Crystal	Space group	Case	measured	Method	Remark	Result
Ca$_{4}$MgSr	#123	-	-	r2SCAN	-	compression modulus 18 GPa
Co$_{2}$Ni$_{3}$Ru	#156	-	-	PET-OMat-S (machine-learned potential)	without LO-TO splitting	highest optical phonon frequency at Γ 281 cm⁻¹
N$_{6}$Zn	#5	under an applied pressure of 6 GPa	-	TPSSh	-	theoretical VBM–CBM gap 3.58 eV
Ti4IrCo	P4/mmm	+1.2% shear strain between [100] and [001]	-	vdW-DF	doubtful	magnetic moment 0.03 μB/atom
Br$_{2}$Sn	#164	-	Br2Sn (Pnma): band gap 3.5 eV (single crystal, 300 K, optical absorption)	DD-RSH-CAM	-	theoretical minimum direct energy gap 3.180 eV
GaSn$_{3}$	#221	-	-	PBEsol	-	cell volume per atom 24.6 Å^3/atom
LaCoH5	Immm	at 4 GPa	-	r2SCAN	-	mean density of states in a window of roughly ±0.2 eV centred on E$_{F}$ 0.099 states/eV per atom
MnFe2CoNi	P4mm	-	-	PET-OMat-S (machine-learned potential)	-	cell volume per atom 11.2 Å^3/atom
GaNi$_{2}$Y	#194	-1.5% (0001) biaxial strain	-	PET-OMat-S (machine-learned potential)	-	strain energy per atom 5.483 meV atom⁻¹; mean biaxial stress (tension positive) -3.743 GPa
PdCu4In	F-43m	-	-	r2SCAN	-	mean density of states in a window of roughly ±0.2 eV centred on E$_{F}$ 0.306 states/eV per atom
InBPAs	R3m	-	-	BEEF-vdW	-	cell volume per atom 19.3 Å^3/atom
Bi$_{2}$CsIn$_{4}$Li	#156	-	-	MACE-MPA-0 (machine-learned potential)	-	polycrystalline shear modulus in the Voigt-Reuss-Hill approximation 3.57 GPa; polycrystalline Young's modulus (Hill) 9.93 GPa; c$_{11}$ 20.88 GPa; c$_{12}$ 16.70 GPa; c$_{13}$ 10.70 GPa; c$_{33}$ 21.00 GPa
Ba$_{4}$SSe$_{4}$Sr	#71	-	-	PBEsol	-	cell volume per atom 33.7 Å^3/atom
MnPt7Si2	I4/mmm	-	-	SOGGA	-	magnetic moment 0.42 μB/atom
ordered HfSe$_{1.75}$Te$_{0.25}$	#156	-4.5% (0001) biaxial strain	-	LDA	-	mean density of states in a window of roughly ±0.4 eV centred on E$_{F}$ 0.200 states/eV per atom
FeGaHfPd	#119	[001]–[110] shear strain: +2.4%	-	HSE06	-	mean density of states in a window of roughly ±0.4 eV centred on E$_{F}$ 0.247 states/eV per atom; maximum local spin moment 2.766 μ_B
Co$_{7}$Cr	#123	+3% (001) biaxial strain	-	MEAM (force field)	-	strain energy per atom 15.53 meV atom⁻¹; mean biaxial stress (tension positive) 7.053 GPa
Hg$_{2}$S$_{2}$SeZn	#5	-	-	PET-OMAD-S (machine-learned potential)	-	cell volume per atom 22.3 Å^3/atom
Mg2Sc2O5	P63/mmc	-4.5% uniaxial strain along [1-100], other dimensions held	-	HSE06	-	average nearest-neighbour interatomic distance 1.962 Å; shortest Sc–neighbor distance in the first coordination shell 1.894 Å; first-shell Sc bond distance (max.) 2.167 Å
CdK$_{2}$SiTe$_{4}$	#42	biaxially strained by +2.25% in the (010) plane, cell otherwise fixed	-	PBEsol	-	hole effective mass (harmonic mean over directions) 0.598 m_e; strain energy per atom 4.729 meV atom⁻¹; mean biaxial stress (tension positive) 1.002 GPa
CaHfLa$_{2}$O$_{6}$	#148	-	-	PBEsol	-	hole effective mass (harmonic mean over directions) 1.920 m_e; median energy of optical transitions 8.129 eV
Al$_{3}$Co$_{2}$Mo	#123	-	-	r2SCAN	-	volumetric mass density 6.512 g/cm^3; average nearest-neighbour interatomic distance 2.486 Å; unit-cell edge length a 2.782 Å; cell parameter along the c axis 9.709 Å; mean bond length between the Mo site and its 12 nearest neighbours 2.790 Å
CoNb$_{3}$Ni$_{2}$Si$_{3}$	#156	+0.5% (0001) biaxial strain	-	r2SCAN	-	theoretical VBM–CBM gap 0.00 eV
Al$_{6}$As$_{2}$PSb$_{3}$	#8	-	-	LDA	doubtful: it includes the strain energy of another functional's geometry	ΔE$_{f}$ -0.32 eV atom⁻¹